First-principles data

crystal  symmetry  case  theory  remark  result  experiment
CaCd2Zn2Te5  Imm2  -  DFT (r2SCAN)  -  atomic volume 34.0 Å3/atom  -
NbMoCN  R3m  -  rMS-RPBEl  -  near-Fermi-level density of states (DOS, window half-width ≈ 0.2 eV) 0.372 states/eV per atom; mean Fermi velocity ⟨vF⟩ 5.417 10⁵ m/s  -
Ag2Pd2AuSn  P1  -  DFT (r2SCAN)  -  near-Fermi-level density of states (DOS, window half-width ≈ 0.4 eV) 0.314 states/eV per atom; maximum phonon frequency at Γ (simulation cell) 171.2 cm⁻¹; enthalpy of mixing ΔH_mix from the C2 end members Ag4AuSn and Pd4AuSn -32.44 meV per atom  -
MoIr3  P63/mmc  -0.75% biaxial strain in the (0001) plane  r2SCAN-L  -  near-Fermi-level density of states (DOS, window half-width ≈ 0.2 eV) 0.634 states/eV per atom; strain-induced change in total energy 3.837 meV per atom; average of the two in-plane principal stresses (tension taken as positive) -5.227 GPa  -
MgTi2Ta  Cmmm  -  DFT-PBEsol  -  atomic volume 18.0 Å3/atom  -
Cu3MoAs2  P-4m2  -  hybrid DFT (HSE06)  -  C33 246.7 GPa; C44 21.06 GPa; νH 0.361; polycrystalline longitudinal sound velocity 4.703 km s⁻¹; polycrystalline transverse sound velocity 2.193 km s⁻¹; Debye temperature from elastic constants 299.8 K  -
rhombohedral BiFeO3  -  -  SCAN+rVV10  -  net magnetization 0.00 Bohr magnetons per atom  BiFeO3 (perovskite): saturation moment per atom 0.01 μB (in a saturating field, 5 K, weak ferromagnetism of canted antiferromagnet, epitaxial film, SQUID magnetometry)
Ru2AgCu3  Amm2  at 1.5 GPa  DFT (r2SCAN)  -  atomic volume 13.3 Å3/atom  -
W3Nb  Pm-3n  -  MS2  doubtful: it includes the strain energy of another functional's geometry  formation energy from the elements 0.18 eV atom⁻¹  -
Ca2V2O7  P-1  +2% biaxial strain in the (001) plane  DFT (r2SCAN)  without LO-TO splitting  highest Γ-point phonon frequency 931 cm⁻¹  -
Cs2Li4LaAcAs4  C2/m  -  DD-RSH-CAM  -  calculated band gap 1.73 eV  -
SrLaAu2P2  P-3m1  [11-20] axis strained by -3.6%, remaining dimensions unchanged  PET-OMAD-S (machine-learned potential)  without LO-TO splitting  highest Γ-point phonon frequency 294 cm⁻¹  -
Li2LaScTe4  P2/m  -  AM05  doubtful  me* 0.42 m₀  -
LaInO3  P63/mmc  -  SevenNet-0 (machine-learned potential)  -  atomic volume 16.1 Å3/atom  LaInO3 (Pnma): volume 13.97 Å³/atom (295 K, diffraction)
Ga5N2As3  R3m  at 9 GPa  DFT (r2SCAN)  -  ΔV/V -7.888 %  -
YAl2  P6/mmm  -1% biaxial strain in the (0001) plane  hybrid DFT (HSE06)  -  lowest zone-center optical phonon frequency (negative if imaginary) 156.1 cm⁻¹  -
Au2PdIn  I-4m2  -  DFT (r2SCAN)  -  atomic volume 17.5 Å3/atom  -
SbGeSi6  R3  -  DFT-PBEsol  -  resistivity ρ at 300 K 73.2 μΩ·cm  -
Pt2Cu5Ni  I4/mmm  +2% biaxial strain in (100), no Poisson relaxation  DFT-PBEsol  doubtful: two programs disagree under PBEsol  strain-induced change in total energy 13.33 meV per atom  -
CsAlSi  P-6m2  -  PET-OMAD-S (machine-learned potential)  -  lowest zone-center optical phonon frequency (negative if imaginary) 70.77 cm⁻¹  -
ordered Ga0.5Al0.5As  P3m1  (0001) in-plane biaxial strain of +1%  DFT (LDA)  -  calculated band gap 0.59 eV  -
Y2O2S  P63/mmc  -  TASK  -  calculated Eg^dir 4.626 eV  -
CuCrSe2  R3m  -  PBEsol+SOC  -  net magnetization 0.75 Bohr magnetons per atom  -
ordered Hf0.5Ti2.5MoGa2  C2/m  -  DFT-PBEsol  -  calculated band gap 0.00 eV  -
Hf3CN  R3m  -  DFT (r2SCAN)  -  resistivity ρ at 300 K 64.5 μΩ·cm  -
VSnSSe3  Cm  -  HSE06+D3(BJ)  -  calculated band gap 0.00 eV  -
BaCu2Al  R-3m  -  PET-MAD-S 1.6 (machine-learned potential)  -  atomic volume 23.1 Å3/atom  -
VPd2Ni2  C2/m  -  DFT-PBEsol  -  atomic volume 12.5 Å3/atom  -
CaMgTl2BrCl5  P1  at 2 GPa  DFT (r2SCAN)  -  atomic volume 26.1 Å3/atom  -
ZrSSe  P21/m  (100) in-plane biaxial strain of -1.5%  QSGW  -  calculated Eg^dir 1.620 eV  -
Mo3Ru2Cu  P4/mmm  -  DFT (r2SCAN)  -  atomic volume 14.3 Å3/atom  -
CaCdH2O2F2  Pm  -  DFT (r2SCAN)  -  atomic volume 11.8 Å3/atom  -